We ran PET-MAD-S 1.6 (machine-learned potential) on tetragonal In2FBr (P4/mmm) and found that its lowest zone-center optical phonon frequency (negative if imaginary) is -152.6 cm⁻¹.
When rock salt RbH is calculated with PBEsol, the theoretical minimum direct energy gap is 2.695 eV. Experimentally, it has a band gap of 4.91 eV (powder, optical transmission).
We ran HSE06@PBE on a nanosheet of PtZrS4 (in-plane uniaxial ε = +2%, ⊥ shortest lattice translation, other dimensions kept constant) and found that its theoretical bandgap is 1.58 eV.
When trigonal Zn2SSe (P3m1) (biaxially strained by -1.2% in the (0001) plane) is calculated with PBEsol, the static εr is 9.5.